Simulation summary

## CuTlSeS in P-4
DFT-r2SCAN results
ρ_calc: 6.572 g cm⁻³
average nearest-neighbour interatomic distance: 2.407 Å
lattice parameter a: 5.757 Å
cell parameter along the c axis: 11.56 Å
mean distance between the thallium site and the 4 closest atoms: 2.660 Å

## Ag2CdGeS3Se in Cm
DFT-HSE06 results
ρ_calc: 4.972 g cm⁻³
average nearest-neighbour interatomic distance: 2.373 Å
lattice parameter a: 8.098 Å
b-axis lattice constant: 7.987 Å
cell parameter along the c axis: 7.170 Å
cell angle beta (conventional cell): 124.0 degrees

## body-centered tetragonal In
DFT-PBEsol results
ρ_calc: 7.457 g cm⁻³
average nearest-neighbour interatomic distance: 3.190 Å
lattice parameter a: 3.190 Å
cell parameter along the c axis: 5.026 Å
mean distance between the indium site and the 6 closest atoms: 3.252 Å
experiment: density 7.31 g/cm³ (distorted ccp), a = 3.25, c = 4.95 Å (tetragonal)

## WMo2O8 in C2/m
DFT-PBEsol results
ρ_calc: 4.805 g cm⁻³
average nearest-neighbour interatomic distance: 1.790 Å
lattice parameter a: 9.780 Å
b-axis lattice constant: 5.640 Å
cell parameter along the c axis: 6.312 Å
cell angle beta (conventional cell): 90.12 degrees

## Mg2PbHg4Te7 in R3m
DFT-HSE06 results
ρ_calc: 6.351 g cm⁻³
average nearest-neighbour interatomic distance: 2.845 Å
lattice parameter a: 4.641 Å
cell parameter along the c axis: 82.06 Å
mean distance between the lead site and the 4 closest atoms: 3.142 Å

## SnGe2 in C2221
DFT-r2SCAN results
ρ_calc: 6.038 g cm⁻³
average nearest-neighbour interatomic distance: 2.554 Å
lattice parameter a: 8.737 Å
b-axis lattice constant: 8.877 Å
cell parameter along the c axis: 7.489 Å
mean distance between the tin site and the 4 closest atoms: 2.694 Å

## CdB2Te4 in I422
DFT-PBEsol results
ρ_calc: 6.240 g cm⁻³
average nearest-neighbour interatomic distance: 2.411 Å
lattice parameter a: 7.613 Å
cell parameter along the c axis: 5.918 Å
mean distance between the cadmium site and the 8 closest atoms: 3.218 Å

## PtVGeSi in P4mm
DFT-r2SCAN results
ρ_calc: 9.934 g cm⁻³
average nearest-neighbour interatomic distance: 2.521 Å
lattice parameter a: 3.331 Å
cell parameter along the c axis: 5.223 Å
mean distance between the vanadium site and the 6 closest atoms: 2.554 Å

## HfZrSn2As2 in P4mm
DFT-r2SCAN results
ρ_calc: 8.431 g cm⁻³
average nearest-neighbour interatomic distance: 2.784 Å
lattice parameter a: 3.908 Å
cell parameter along the c axis: 8.474 Å
mean distance between the tin site and the 8 closest atoms: 2.955 Å

## CaYAg2Sn2 in P-3m1
DFT-r2SCAN results
ρ_calc: 6.556 g cm⁻³
average nearest-neighbour interatomic distance: 2.937 Å
lattice parameter a: 4.756 Å
cell parameter along the c axis: 7.527 Å
mean distance between the silver site and the 3 closest atoms: 2.746 Å

## Mn2FePtCo2 in P4mm
DFT-PBEsol results
ρ_calc: 10.91 g cm⁻³
average nearest-neighbour interatomic distance: 2.468 Å
lattice parameter a: 2.863 Å
cell parameter along the c axis: 8.894 Å
mean distance between the cobalt site and the 12 closest atoms: 2.586 Å

## NiPdCu4Zn6 in I4/mmm
DFT-r2SCAN results
ρ_calc: 8.921 g cm⁻³
average nearest-neighbour interatomic distance: 2.533 Å

## MgCu3 in Pmmn
DFT-r2SCAN results
ρ_calc: 6.874 g cm⁻³
average nearest-neighbour interatomic distance: 2.548 Å
lattice parameter a: 4.286 Å
b-axis lattice constant: 5.254 Å
cell parameter along the c axis: 4.611 Å
mean distance between the copper site and the 12 closest atoms: 2.634 Å

## PbPd6Bi in P4/mmm
DFT-r2SCAN results
ρ_calc: 12.79 g cm⁻³
average nearest-neighbour interatomic distance: 2.885 Å
lattice parameter a: 4.097 Å
cell parameter along the c axis: 8.162 Å
mean distance between the lead site and the 12 closest atoms: 2.887 Å

## Pd8CuAgIn6 in I4/mmm
DFT-r2SCAN results
ρ_calc: 10.57 g cm⁻³
average nearest-neighbour interatomic distance: 2.782 Å
lattice parameter a: 4.617 Å
cell parameter along the c axis: 25.23 Å
mean distance between the silver site and the 14 closest atoms: 2.934 Å

## Ca4Zr3O10 in I4/mmm
DFT-HSE06 results
ρ_calc: 4.135 g cm⁻³
average nearest-neighbour interatomic distance: 2.159 Å
lattice parameter a: 4.103 Å
cell parameter along the c axis: 28.33 Å
mean distance between the Ca site and its first-shell neighbors: 2.827 Å

## Pb2SnMg2Se5 in I4mm
DFT-r2SCAN results
ρ_calc: 6.200 g cm⁻³
average nearest-neighbour interatomic distance: 2.758 Å
lattice parameter a: 4.209 Å
cell parameter along the c axis: 29.53 Å
mean distance between the magnesium site and the 6 closest atoms: 2.901 Å

## RhAl in P213
DFT-r2SCAN results
ρ_calc: 7.854 g cm⁻³
average nearest-neighbour interatomic distance: 2.503 Å
lattice parameter a: 4.789 Å
mean distance between the rhodium site and the 7 closest atoms: 2.566 Å
experiment: RhAl (Pm-3m): density 8.1 g/cm³ (X-ray)

## Hg4MnSe4Te in I-4
DFT-PBEsol results
ρ_calc: 7.500 g cm⁻³
average nearest-neighbour interatomic distance: 2.587 Å
lattice parameter a: 9.691 Å
cell parameter along the c axis: 6.133 Å
mean distance between the mercury site and the 4 closest atoms: 2.702 Å

## HfMo3N2 in P4mm
DFT-r2SCAN results
ρ_calc: 10.93 g cm⁻³
average nearest-neighbour interatomic distance: 2.169 Å
lattice parameter a: 3.108 Å
cell parameter along the c axis: 7.777 Å
mean distance between the Mo site and its first-shell neighbors: 2.195 Å

## Li2CdSn in F-43m
DFT-PBEsol results
ρ_calc: 5.403 g cm⁻³
average nearest-neighbour interatomic distance: 2.903 Å
lattice parameter a: 6.703 Å
mean distance between the cadmium site and the 8 closest atoms: 2.903 Å
experiment: a = 6.727 Å (experimental value quoted from Pobitschka and Schuster)

## NbMo3 in P21/m
DFT-r2SCAN results
ρ_calc: 9.538 g cm⁻³
average nearest-neighbour interatomic distance: 2.636 Å
lattice parameter a: 5.280 Å
b-axis lattice constant: 2.645 Å
cell parameter along the c axis: 9.495 Å
cell angle beta (conventional cell): 90.37 degrees

## Fe2Pd3Au in P4/mmm, collinear AFM, moments changing sign from one (100) plane to the next
DFT-PBEsol results
ρ_calc: 12.34 g cm⁻³
average nearest-neighbour interatomic distance: 2.619 Å

## SrCaTiO4 in Cmcm
DFT-r2SCAN results
ρ_calc: 4.347 g cm⁻³
average nearest-neighbour interatomic distance: 2.070 Å
lattice parameter a: 5.457 Å
b-axis lattice constant: 12.29 Å
cell parameter along the c axis: 5.459 Å
mean distance between the titanium site and the 6 closest atoms: 1.949 Å

## Cu3IrGa8 in Pm-3m
DFT-r2SCAN results
ρ_calc: 8.062 g cm⁻³
average nearest-neighbour interatomic distance: 2.498 Å
lattice parameter a: 5.786 Å
mean distance between the gallium site and the 4 closest atoms: 2.506 Å

## Rh5Pd4 in I4/mmm
DFT-r2SCAN results
ρ_calc: 12.12 g cm⁻³
average nearest-neighbour interatomic distance: 2.686 Å
lattice parameter a: 8.201 Å
cell parameter along the c axis: 3.829 Å
mean distance between the palladium site and the 12 closest atoms: 2.732 Å

## Nb7W in I4/mmm
DFT-PBEsol results
ρ_calc: 10.06 g cm⁻³
average nearest-neighbour interatomic distance: 2.809 Å
lattice parameter a: 4.598 Å
cell parameter along the c axis: 13.03 Å
mean distance between the tungsten site and the 8 closest atoms: 2.803 Å

## Hg2Zn2S3Te in R3m
DFT-r2SCAN results
ρ_calc: 6.341 g cm⁻³
average nearest-neighbour interatomic distance: 2.446 Å
lattice parameter a: 4.084 Å
cell parameter along the c axis: 41.11 Å
mean distance between the mercury site and the 4 closest atoms: 2.660 Å

## BaZnSn3 in I4mm
DFT-r2SCAN results
ρ_calc: 6.456 g cm⁻³
average nearest-neighbour interatomic distance: 2.948 Å
lattice parameter a: 5.172 Å
cell parameter along the c axis: 10.75 Å
mean distance between the zinc site and the 5 closest atoms: 2.792 Å

## B3AlN3Sb in Pm
DFT-r2SCAN results
ρ_calc: 3.958 g cm⁻³
average nearest-neighbour interatomic distance: 1.616 Å
lattice parameter a: 4.939 Å
b-axis lattice constant: 2.789 Å
cell parameter along the c axis: 6.809 Å
cell angle beta (conventional cell): 93.39 degrees

## CoPtFe5 in R3m
DFT-r2SCAN results
ρ_calc: 10.03 g cm⁻³
average nearest-neighbour interatomic distance: 2.529 Å
lattice parameter a: 2.668 Å
cell parameter along the c axis: 42.95 Å
mean distance between the iron site and the 12 closest atoms: 2.612 Å

## V4Ga2GeC in P-3m1
DFT-r2SCAN results
ρ_calc: 6.779 g cm⁻³
average nearest-neighbour interatomic distance: 2.410 Å
lattice parameter a: 2.849 Å
cell parameter along the c axis: 14.91 Å
mean distance between the V site and its first-shell neighbors: 2.603 Å